Computed values

titanium orthosilicate (TiSiO4) in F-43m, strained +1.2% in shear between [110] and [001] / DFT (PBE) (remark: doubtful) / electron band mass 3.82 m0
WMoSTe3 in P-3m1 / rev-vdW-DF2 / formation energy from the elements -0.30 eV per atom
Zr2MoN3 in Immm, at 12 gigapascals / DFT (r2SCAN) / near-Fermi-level density of states (DOS, window half-width ≈ 0.2 eV) 0.371 states/eV per atom
BAs in P63/mmc / DFT (LDA) / lowest optical-branch frequency at the BZ center (negative for an imaginary mode) 22.45 1/cm
ordered ZnSe0.5Te0.5 in R3m / Stillinger-Weber (force field) / volume 25.6 Å^3/atom
Mn3Ga in Pm-3m / DFT (PBEsol) / near-Fermi-level density of states (DOS, window half-width ≈ 0.2 eV) 1.366 states/eV per atom / average band velocity magnitude at E_F 2.042 10⁵ m/s / spin polarisation near the Fermi level 51.27 % / maximum site-projected spin moment 1.410 Bohr magnetons [measured: Mn3Ga (D0_22, I4/mmm): ordered moment = 3.29 μB (for Mn, 2b site, total magnitude, tilted 21 deg from c-axis, neutron diffraction)]
ZrTe2 in P-3m1 / PBE+D3(BJ) / formation energy from the elements -0.89 eV per atom [measured: formation enthalpy = -294.1 kJ/mol (powder, 298.15 K, fluorine combustion calorimetry)]
Mn2NiAuSb2 in R3m / DFT (PBE) / volume 19.7 Å^3/atom
Pd3Pt3GeSi2 in P-6 / MACE-MPA-0 (machine-learned potential) / polycrystalline shear modulus in the Voigt-Reuss-Hill approximation 45.37 GPa / Young's modulus (Voigt–Reuss–Hill average) 125.8 GPa / elastic stiffness constant C11 250.8 GPa / elastic stiffness constant C12 170.2 GPa / elastic stiffness constant C13 156.1 GPa / elastic stiffness constant C33 206.8 GPa
CsCl-type RuSi in Pm-3m / PET-OMAD-S (machine-learned potential) / longitudinal sound velocity v_l (polycrystalline) 6.784 km/s / shear sound speed (polycrystalline) 3.610 km/s / Debye temperature Θ_D from the average sound velocity 520.1 K
HgCo5O8 in F-43m / PBE+U / magnetization M 0.21 μB per atom
Sr2CaTi2O7 in I4mm, +2.25% biaxial strain parallel to (100), zero out-of-plane strain / DFT (PBE) / directionally averaged hole effective mass (harmonic mean) 1.443 m0 / E(ε) − E(0) 12.48 meV per atom / mean in-plane stress (negative in compression) 6.784 GPa
PbSbAsO6 in P312, -1.2% equibiaxial strain in (0001) / DFT (PBEsol) / volume 13.7 Å^3/atom
Al2NP in R3m, +1% equibiaxial strain in (11-20) / DFT (PBEsol) / volume 15.1 Å^3/atom
Na2CoGeO4 in Pmn21, -2% equibiaxial strain in (100) / DFT (PBEsol) / volume 12.9 Å^3/atom [measured: unstrained Na2CoGeO4 (Pc): volume = 13.38 Å³/atom (diffraction)]
LiRhPtBi in F-43m / rSCAN / average band velocity magnitude at E_F 3.026 10⁵ m/s
BaRhAgIn2 in I4mm / SevenNet-0 (machine-learned potential) (remark: doubtful: it relaxed to a cell whose proportions differ from the given one's by over 8%) / polycrystalline shear modulus in the Voigt-Reuss-Hill approximation 13.38 GPa / Young's modulus (Voigt–Reuss–Hill average) 37.00 GPa / elastic stiffness constant C11 82.46 GPa / elastic stiffness constant C12 31.21 GPa / elastic stiffness constant C13 46.66 GPa / elastic stiffness constant C33 59.72 GPa
Sr2TiMnO6 in Fm-3m, +2.4% equibiaxial strain in (001) / DFT (r2SCAN) / magnetization M 0.30 μB per atom
ordered Zr0.75Hf0.25O2 in P-4m2, using the Zr3TiO8 cell parameters / DFT (PBE) / calculated energy gap 4.26 eV
InGaAsBi in Pmm2, -1.2% equibiaxial strain in (100) / DFT (LDA) / calculated energy gap 0.00 eV
wurtzite aluminum nitride in P63mc / GW (G0W0 from LDA) / calculated smallest direct gap 5.659 eV [measured: band gap = 6.2 eV (2H, direct)]
t-zirconia, strained +2.25% in shear between [110] and [001] / GLLB-SC / electron band mass 1.03 m0
ScNbPTe2 in R3m / PBE+D3(BJ) / formation energy from the elements -0.91 eV per atom
PZT 50/50 (Pb2ZrTiO6) in P4mm / DFT (PBEsol) / calculated energy gap 1.74 eV
GaP in R-3m / hybrid DFT (HSE06) / calculated energy gap 1.54 eV [measured: GaP (phase not stated): band gap = 2.24 eV (indirect, approximate)]
TaWMoAl in F-43m / DFT (LDA) / calculated energy gap 0.00 eV
wurtzite ZnO in P63mc / PBE+D3(BJ) / formation energy from the elements -1.47 eV per atom [measured: formation enthalpy = -348 kJ/mol, or -1.8 eV/atom (298 K)]
CrHfCN in Cm / DFT (PBE) / maximum site-projected spin moment 2.179 Bohr magnetons
hexagonal close-packed ruthenium, +1.5% equibiaxial strain in (10-10) / DFT (r2SCAN) / near-Fermi-level density of states (DOS, window half-width ≈ 0.2 eV) 0.819 states/eV per atom / average band velocity magnitude at E_F 6.488 10⁵ m/s / E(ε) − E(0) 12.98 meV per atom / mean in-plane stress (negative in compression) 10.04 GPa
MnFe2Pd3 in P4/mmm / DFT (PBE) (remark: doubtful) / magnetization M 1.81 μB per atom
W2NbCN2 in Cm, Cm-type order, 44% pairs of dissimilar atoms / DFT (r2SCAN) / ρ 12.36 g/cm^3 / mean distance to the closest neighbouring atom 2.046 Å / length of lattice vector a 10.36 Å / b-axis lattice constant 5.747 Å / lattice parameter c 5.232 Å / ∠(a, c) of the conventional cell 120.2 deg
LiMgH2 in P4/mmm, on the lattice of LiZnH2 / DFT (PBEsol) / calculated energy gap 0.00 eV